First-principles data

Al2Ru (space group Fm-3m), constrained to the Al2Cu lattice by BLYP → lowest optical phonon at the zone centre (negative if imaginary) 242.3 cm⁻¹
ZrS (space group P4/nmm), -1% (100) biaxial strain by DFT-PBE → lowest optical phonon at the zone centre (negative if imaginary) 20.60 cm⁻¹
MnCoNi2 (space group Pmmm), -2% uniaxial strain along [100] by DFT-PBEsol → density of states within about 0.4 eV of the Fermi level 1.290 states/eV per atom, largest spin moment on one atom 2.772 μB, energy relative to the unstrained cell 4.199 meV/atom, uniaxial stress, positive in tension -6.270 GPa
SrAl2ZrO6 (space group R32) by DFT-PBEsol → mean electron mass 1.79 electron masses
ordered Hf0.25Zr0.5Ti0.25O2 (space group C222), -3% [100] uniaxial strain by DFT-r2SCAN → volume 13.4 Å³ per atom
GeSiC2 (space group P-4m2) by DFT (LDA) → volume 10.7 Å³ per atom
ordered AlSe0.5S0.5 (space group R3m) by DFT (LDA) → hole mass (harmonic mean over directions) 0.470 m_e
CsGaOSe (space group Pmm2), under an applied pressure of 0.5 GPa by DFT-PBEsol → volume 24.7 Å³ per atom
Ca2TiSnO6 (space group P4/mmm) by DFT-PBE → hole mass (harmonic mean over directions) 1.246 m_e
Ag2Cu3NiSn2 (space group Pm) by MACE-MPA-0 (machine-learned potential) → shear modulus (Hill average) 25.66 GPa, Young's modulus (Hill average) 70.51 GPa
SnGe2Te3 (space group P3m1) by PET-MAD-S 1.6 (machine-learned potential) → volume 29.7 Å³ per atom
Ba2HfRuO6 (space group P4/mmm) by DFT-PBEsol (remark: not the ground state; doubtful) → volume 13.6 Å³ per atom
Ti4ZnSnN2 (space group P-6m2), -1% (0001) biaxial strain by DFT (LDA) → lattice constant a 2.988 Å, lattice constant c 13.33 Å, density 6.502 g/cm³, mean distance to the nearest neighbour 2.240 Å, shortest distance from N to its first shell of neighbours 2.040 Å, longest distance from N to its first shell of neighbours 2.070 Å
ordered CsAuBr2.5Cl0.5 (space group Fmm2) by PET-MAD-S 1.6 (machine-learned potential) → volume 34.1 Å³ per atom
Cd2ZnSeTe2 (space group P3m1) by DFT-PBEsol (remark: without LO-TO splitting) → top optical phonon 216 cm⁻¹
ordered Hf0.25Ti0.75O2 (space group Cmmm), +3% (100) biaxial strain by DFT-HSE06 → calculated band gap 3.31 eV
MgO, -0.75% [110] uniaxial strain by DFT-PBE → density 3.512 g/cm³, mean distance to the nearest neighbour 2.116 Å, shortest distance from O to its first shell of neighbours 2.116 Å, longest distance from O to its first shell of neighbours 2.129 Å, mean transverse strain 0.134 % [observed: unstrained MgO (magnesia, Fm-3m): density 3.58 g/cm³]
ordered WS0.5Se1.5, 2D sheet by DFT-PBE → work function 5.09 eV
SC16 GaAs (space group Pa-3), under an applied pressure of 1 GPa by GFN1-xTB (tight binding) → volume 21.7 Å³ per atom [observed: GaAs (F-43m) at ambient pressure: volume 22.59 Å³/atom (diffraction)]
CuInO2 (space group R3m), at 1.5 GPa by PBE+D3 → density of states within about 0.2 eV of the Fermi level 0.374 states/eV per atom, mean Fermi velocity 1.842 10⁵ m/s
ScInO3 (space group R32), under an applied pressure of 2 GPa by DFT-PBEsol → change in volume -1.097 %
zinc-blende Si0.5Ge0.5 by DFT-r2SCAN → volume 21.5 Å³ per atom
ordered In0.5Ga0.5AlS3 (space group P-3m1) by DFT-PBEsol → elastic Debye temperature 361.3 K
ordered Ba0.5Sr0.5ZrO3 (space group P4/mmm), +1.2% (001) biaxial strain by DFT-PBEsol → volume 14.7 Å³ per atom